Calculated properties

compound, space group, case, experiment, functional, remark, cell volume per atom [Å3/atom]
Y2GaAlC, P4/mmm, -, -, vdW-DF2, -, 20.4
MnZnTe2, P-4m2, -, -, r2SCAN+rVV10, -, 28.0
HfTa3Ti6Ir2, R3m, -, -, vdW-DF3-opt2, -, 16.7
MgHg3SeTe3, R3m, -1.6% biaxial strain in the (0001) plane, -, PET-OMat-S (machine-learned potential), -, 34.1
In6P3AsSb2, P3m1, -, -, PET-OMat-S (machine-learned potential), -, 30.2
Ta2VRh, P4/mmm, -, -, optPBE-vdW, -, 16.0
Tl3SO4F, P-43m, -, -, DFT-PBEsol, -, 18.9
ScMnAu4, P4/mmm, -, -, DFT-PBEsol, -, 17.0
Cs2BaCd2Se4, C2/m, -, -, DFT-PBEsol, -, 34.1
CuAgSb, P4/nmm, -, -, DFT-PBEsol, -, 17.9
La2Co2PbSi, P4mm, -, -, hybrid DFT (HSE06), -, 23.9
In2Al2P3Sb, R3m, -, -, PET-MAD-S 1.6 (machine-learned potential), -, 25.2
CdAl3N, Pm-3m, -, -, hybrid DFT (HSE06), -, 14.2
LaIrGa3, I4mm, -, -, DFT (r2SCAN), -, 19.9
germania (GeO2), Pbca, -, GeO2 (P42/mnm): volume 9.22 Å³/atom (diffraction), DFT (r2SCAN), -, 9.7
Ba3HfZrSnO9, P3m1, -, -, BLYP, -, 15.5
Mg2La2Cu2Si3Ge, C2, -, -, DFT (r2SCAN), -, 19.3
MgY4Se7, Cm, +2% uniaxial strain along [010], -, MACE-MPA-0 (machine-learned potential), -, 25.7
BaYAuTe3, Cmcm, -, -, MACE-MPA-0 (machine-learned potential), -, 32.4
half-Heusler ZrRhBi, -, -, -, DFT-PBEsol, -, 21.4
Cr2CSn, P63/mmc, -, -, DFT (r2SCAN), "doubtful: the run may have ended in a false, metastable or unconverged electronic or spin state", 13.0
FeAsSe, P21/c, -, -, PBEsol+U, -, 15.3
BaLa2ZnSe5, I4/mcm, -, -, hybrid DFT (HSE06), -, 27.4
Cu2ZrP2, P-3m1, -, -, DFT (r2SCAN), -, 15.4
Mn3Sn, Fm-3m, -, Mn3Sn (P63/mmc): volume 15.77 Å³/atom (diffraction), hybrid DFT (HSE06), not the ground state, 18.1
InGa2Al2As5, I-4m2, -, -, MS-B86bl, -, 24.4
NbVFe, Imma, +1.2% biaxial strain in the (010) plane, -, hybrid DFT (HSE06), -, 13.8
Hf2Pt2AlSb, I-42d, -, -, PET-OMAD-S (machine-learned potential), -, 20.2
CuAuI2, P-4m2, -, -, N12, -, 30.2
V2Al, Cmcm, -, -, GAM, -, 13.9
HfZr4Au, P4/mmm, -, -, hybrid DFT (HSE06), -, 22.2
BaGeAs2O8, C2/m, -, -, rMS-RPBEl, -, 14.9